Crystal; Space group; Method; Mean atomic volume [A^3/atom]; measured
Co3GeSc2; #194; r2SCAN; 14.4; -
GeIr2O6; #136; r2SCAN; 10.2; -
O3Rb2Ti; #63; r2SCAN; 17.4; -
Ba6ZnSnO2; Amm2; r2SCAN; 33.3; -
Co3Fe6Ge2Sn7; #191; PBEsol; 16.0; -
N3ScW; #87; r2SCAN; 13.6; -
S2SeTa; #11; r2SCAN+D4; 19.3; -
BClN2Sr2; #62; r2SCAN; 20.0; volume 19.87 Å³/atom (diffraction)
Fe2Au; I4/mmm; r2SCAN; 13.8; -
Ca5Cd4MgO10; #12; r2SCAN+rVV10; 12.8; -
CaIn4Ir; #51; r2SCAN; 23.2; -
Ge8Ni7Ti9; #6; r2SCAN; 14.1; -